Task: estimate the PET-OMAD-S (machine-learned potential) result for W<sub>2</sub>Ta<sub>3</sub>C<sub>5</sub> (#139) (at 6 GPa).
Answer: volume per atom 10 A^3/atom

Task: estimate the WC result for V2SbAsS6 (Cm).
Answer: magnetization M 0.4 Bohr magnetons per atom

Task: estimate the PBEsol+D3 result for a 2D sheet of ordered In<sub>0.5</sub>Ga<sub>0.5</sub>Se (remark: doubtful).
Answer: ionization potential 6.0 eV

Experiment gives Ta (Im-3m) a volume of 18.01 Å³/atom (diffraction).
Q: What does r²SCAN+rVV10 give for alpha-elemental tantalum?
A: The volume per atom is 18 A^3/atom.

Q: What does HSE06@PBE give for W3MoS2Se6 (P3m1) (-3% uniaxial strain along [1-100])?
A: The theoretical smallest direct gap is 1.841 eV.

Q: What does PET-OMat-S (machine-learned potential) give for niccolite (nickel monoarsenide) (at 10 GPa) (remark: without LO-TO splitting)?
A: The highest optical phonon frequency at Γ is 318 cm-1.

Task: estimate the DFT (PBE) result for ordered Ta<sub>1.5</sub>Nb<sub>1.5</sub>Ga (#25).
Answer: density of states within about 0.2 eV of the Fermi energy 1.313 states/eV per atom

Q: What does DFT (PBEsol) give for NiAs-type titanium monoarsenide (+1.6% biaxial strain in the (0001) plane, other dimensions held)?
A: The density of states within about 0.2 eV of the Fermi energy is 0.809 states/eV per atom, the average Fermi velocity is 2.957 10⁵ m/s, the E<sub>strain</sub> is 5.431 meV per atom and the average in-plane stress (tensile positive) is 3.862 GPa.

Q: What does mBJ give for AlCoNa<sub>2</sub>O<sub>4</sub> (#12) (-2.4% uniaxial strain along [001])?
A: The theoretical smallest direct gap is 4.277 eV.

Q: What does DFT (PBEsol) give for TlCr<sub>2</sub> (#139) (-3% biaxial strain in the (001) plane)?
A: The lowest optical-branch frequency at the BZ center (negative for an imaginary mode) is 111.1 cm-1.

Q: What does DFT (PBE) give for a 2D sheet of SnNb<sub>3</sub>Se<sub>2</sub>S<sub>6</sub> (remark: doubtful)?
A: The density of states within about 0.2 eV of the Fermi energy is 0.398 states/eV per atom.

Task: estimate the PET-OMat-S (machine-learned potential) result for InGaAlP3 (P3m1) (-2% biaxial strain in the (0001) plane).
Answer: volume per atom 22 A^3/atom

Task: estimate the mBJ result for Au<sub>2</sub>P<sub>3</sub> (#12) (remark: doubtful: the gap is so narrow that the bands may be crossed or inverted).
Answer: theoretical smallest direct gap 0.400 eV

Q: What does AM05 give for zirconium(III) nitride (ZrN) (#194) (+1% uniaxial strain along [0001], other dimensions held) (remark: doubtful)?
A: The average Fermi velocity is 4.728 10⁵ m/s.

Q: What does HSE06@PBE give for ordered InCl<sub>0.5</sub>I<sub>0.5</sub> (#38) (-0.75% uniaxial strain along [010])?
A: The theoretical smallest direct gap is 1.691 eV.

Task: estimate the DFT (PBE) result for ordered NbAs<sub>0.125</sub>P<sub>0.875</sub> (#5) (+1.5% uniaxial strain along [100]).
Answer: volume per atom 16 A^3/atom